Simulation summary

When Ti2ON (P-62m) (1 + 1 superlattice) is calculated with SevenNet-l3i5 (machine-learned potential), the V/N is 10.7 Å³ per atom.

When Y₄Zn₂MgAl (#123) (1/1 superlattice) is calculated with HSE06, the density of states within about 0.4 eV of the Fermi energy is 0.550 states/eV per atom.

We ran r2SCAN on CoCuPtAl₂ (#25) (1/1 superlattice) and found that its density of states within about 0.4 eV of the Fermi energy is 0.484 states/eV per atom.

When MnCoFe2 (P4/mmm) (2 + 2 superlattice) is calculated with r2SCAN (remark: doubtful: it includes the strain energy of another functional's geometry), the E_form is 0.04 eV/atom.

We ran r2SCAN on Sr₂Au (#225) and found that its mass per unit volume is 5.560 g cm⁻³, its average nearest-neighbor distance is 3.305 Å, its unit-cell parameter a is 7.633 Å and its average distance between Au and its 8 nearest neighbours is 3.305 Å.

We ran PBEsol on Fe3Cd (Pm-3n) and found that its computed band gap Eg is 0.00 eV.

We ran r2SCAN on Ta₂Mo₂CoIrRh₂ (#47) (2/2 superlattice) and found that its V/N is 14.7 Å³ per atom.

We ran r2SCAN on BaNiS₃ (#194) (remark: doubtful: the average over energy may be far from the value at the Fermi level itself, and can even change the other way) and found that its density of states within about 0.4 eV of the Fermi energy is 0.346 states/eV per atom.

We ran MACE-MPA-0 (machine-learned potential) on Sc₄CuAuZnAl (#166) (2/2 superlattice) and found that its V/N is 18.9 Å³ per atom.

When ordered Hf₁.₅Ti₁.₅Au (#51) (2/2 superlattice) is calculated with PET-OMat-S (machine-learned potential), the E_form is -0.26 eV/atom.

When GaBiSe (#12) is calculated with HSE06+D3, the V/N is 29.4 Å³ per atom.

When Pd₂AuZn (#123) is calculated with r2SCAN, the unit-cell parameter a is 4.110 Å, the c lattice constant is 3.609 Å, the mass per unit volume is 12.94 g cm⁻³, the average nearest-neighbor distance is 2.735 Å and the average distance between Pd and its 12 nearest neighbours is 2.792 Å.

When NaCuMnTeSe (#156) (1/1 superlattice) is calculated with BEEF-vdW (remark: doubtful: the gap is so narrow that the bands may be inverted), the harmonic mean of the directional hole effective masses is 0.217 m₀.

We ran HSEsol on Cu₂GeTeSe₂ (#36) and found that its E_onset (α = 10 μm⁻¹) is 1.529 eV, its optical reflectivity at a wavelength of 589 nm is 35.01 %, its real refractive index (589 nm) is 3.276, its extinction coefficient at 589 nm is 1.370, its real refractive index (193 nm) is 2.302 and its extinction coefficient at 193 nm is 1.912.

When post-perovskite calcium stannate is calculated with PBEsol, the average electron effective mass is 0.32 m₀.

When HfVSe₄ (#164) (1/1 superlattice) is calculated with MGGAC, the density of states within about 0.4 eV of the Fermi energy is 0.344 states/eV per atom, the spin polarization near EF is 71.78 % and the highest spin magnetic moment among all atomic sites is 1.510 Bohr magnetons.

We ran HSE06@PBE on an ultrathin sheet of cadmium bromide (CdBr₂) (parallel-stacked bilayer with Br directly above non-interfacial Br) and found that its computed lowest direct bandgap is 4.177 eV.

When B19 TiAu (Pmma) is calculated with rMS-RPBEl, the density of states within about 0.4 eV of the Fermi energy is 0.789 states/eV per atom, the spin polarization near EF is 24.02 % and the highest spin magnetic moment among all atomic sites is 0.817 Bohr magnetons. In experiments on TiAu (Pmma), the ordered moment is 0.15 μB (orthorhombic Pmma, for Ti, neutron diffraction).

When MgYCuAsP (P3m1) (1 + 1 superlattice) is calculated with r2SCAN, the average electron effective mass is 0.53 m₀.

We ran MACE-MPA-0 (machine-learned potential) on AgAuAl₂ (#6) (3/3 superlattice) and found that its E_form is -0.22 eV/atom.

We ran PBEsol on ordered Rb₀.₅K₀.₅CuC₂ (#115) (1/1 superlattice) and found that its E_onset (α = 10 μm⁻¹) is 2.233 eV, its optical reflectivity at a wavelength of 589 nm is 21.09 %, its real refractive index (589 nm) is 2.684, its extinction coefficient at 589 nm is 0.185, its real refractive index (193 nm) is 1.552 and its extinction coefficient at 193 nm is 0.605.

When ordered CsAuTe₀.₅Se₀.₅ (#12) (2/2 superlattice) is calculated with PET-OMAD-S (machine-learned potential), the E_form is -0.65 eV/atom.

We ran PET-OMat-S (machine-learned potential) on La₂VWN₄ (#47) (3/3 superlattice) and found that its bulk modulus K is 167 GPa.

When ZrPdGa (P63/mmc) is calculated with PET-OMAD-S (machine-learned potential), the c44 is 37.85 GPa, the Hill-averaged Poisson ratio is 0.335, the polycrystalline longitudinal sound velocity is 4.661 km s⁻¹, the transverse acoustic velocity vT in polycrystalline form is 2.322 km s⁻¹ and the Debye temperature (elastic) is 304.2 K.

When YLuTa2N4 (P-6m2) (2 + 2 superlattice) is calculated with r²SCAN+rVV10, the density of states within about 0.4 eV of the Fermi energy is 0.031 states/eV per atom.

When Hf₂Rh₃ (#139) is calculated with PBEsol, the V/N is 16.2 Å³ per atom.

We ran PBEsol on NbMo₂Ru₃ (#187) and found that its V/N is 14.6 Å³ per atom.

When YOs2 (Fd-3m) is calculated with HSE06, the E_form is -0.23 eV/atom. In experiments on YOs2 (P63/mmc), the formation enthalpy is -74.4 kJ/mol (powder, direct synthesis calorimetry at 1473 K).

When ordered CdTe₀.₅S₀.₅Se₂ (#12) (1/1 superlattice) is calculated with revTPSS (remark: doubtful: it includes the strain energy of another functional's geometry), the E_form is -0.12 eV/atom.

We ran PET-OMat-S (machine-learned potential) on ordered Sr₀.₅Ca₀.₅NiSnGe₂ (#38) (1/1 superlattice) and found that its V/N is 21.0 Å³ per atom.

We ran PBEsol on Li₄ReWS₆ (#155) (2/2 superlattice) and found that its V/N is 14.6 Å³ per atom.

We ran r²SCAN-L on NbMoRu₂Co₂ (#187) (1/1 superlattice) and found that its optical reflectivity at a wavelength of 589 nm is 67.41 %, its real refractive index (589 nm) is 4.921, its extinction coefficient at 589 nm is 5.034, its real refractive index (193 nm) is 0.877 and its extinction coefficient at 193 nm is 2.763.